At the DFT (PBEsol) level, Fe4Co3Pt [P4/mmm] shows a formation energy of -0.05 eV per atom.
According to rev-vdW-DF2, GaGe₂SbS₅ [P3m1] has a formation energy of -0.42 eV per atom.
According to MACE-MPA-0 (machine-learned potential), the lead tin titanium oxide Pb₃SnTi₂O₉ [Cmmm] has a formation energy of -2.13 eV per atom.
According to DFT (PBE), the cesium platinum fluoride Cs₃PtF₅ [P4/mbm] has a formation energy of -2.23 eV per atom.
At the DFT (PBEsol) level, the Y-Ag-Ga compound Y₂AgGa [P4/mmm] shows a formation energy of -0.50 eV per atom.
At the r2SCAN+rVV10 level, the titanium cobalt chloride TiCoCl₆ [R3] shows a formation energy of -1.58 eV per atom.
According to PET-OMat-S (machine-learned potential), Ga₃Sb₃N₄As₂ [Cm] has a formation energy of 0.24 eV per atom.
According to r2SCAN+D3(BJ), tetragonal GeO₂ (started as rutile) (remark: doubtful: it includes the strain energy of another functional's geometry) has a formation energy of -1.87 eV per atom. Experimentally, it has a formation enthalpy of -580.1 kJ/mol (298.15 K).
According to DFT (PBE), Hf₂Sn₂PI [P4mm] has a formation energy of -0.28 eV per atom.
At the PET-OMat-S (machine-learned potential) level, MnCdB₄H₁₆ [Cmm2] shows a formation energy of -0.03 eV per atom.
At the MACE-MPA-0 (machine-learned potential) level, Mn2PtPdNi4 [Pmmm] shows a formation energy of -0.18 eV per atom.
At the PBE+U level, Ba2CoB2O6 [C2/m] shows a formation energy of -2.81 eV per atom.
According to PBE+D3, ordered In₀.₇₅Ga₀.₂₅Sb₀.₅As₀.₅ [P-4m2] has a formation energy of -0.18 eV per atom.
At the PET-MAD-S 1.6 (machine-learned potential) level, NaAg4Sb2 [R-3m] shows a formation energy of -0.10 eV per atom.
At the DFT (PBE) level, Ag2InGaTe4 [Aem2] shows a formation energy of -0.26 eV per atom.
At the DFT (PBE) level, the Dy-Fe-Bi compound DyFe₄Bi₁₂ [Immm] shows a formation energy of 0.10 eV per atom.
At the PET-MAD-S 1.6 (machine-learned potential) level, the titanium niobium silicide TiNbSi₂ [P4/mmm] shows a formation energy of -0.38 eV per atom.
At the DFT (r2SCAN) level, ReSeTe [P-3m1] (remark: doubtful: it includes the strain energy of another functional's geometry) shows a formation energy of 0.08 eV per atom.
At the SevenNet-l3i5 (machine-learned potential) level, BaSrZr2O6 [Pmm2] shows a formation energy of -3.21 eV per atom.
According to PET-OMat-S (machine-learned potential), the hafnium cobalt nickel silicide Hf₆CoNi₃Si₆ [Cm] has a formation energy of -0.86 eV per atom.
At the DFT (PBEsol) level, the Ag-Au-Sn compound AgAu₆Sn₅ [P3m1] shows a formation energy of 0.04 eV per atom.
According to vdW-DF2, Sn2GeC [P-4m2] has a formation energy of 0.62 eV per atom.
At the SCAN level, In₃BN₄ [P3m1] shows a formation energy of 0.09 eV per atom.
According to DFT (PBE), ordered Zr₀.₂₅Ti₀.₇₅O₂ [C222] (remark: doubtful: it includes the strain energy of another functional's geometry) has a formation energy of -3.11 eV per atom.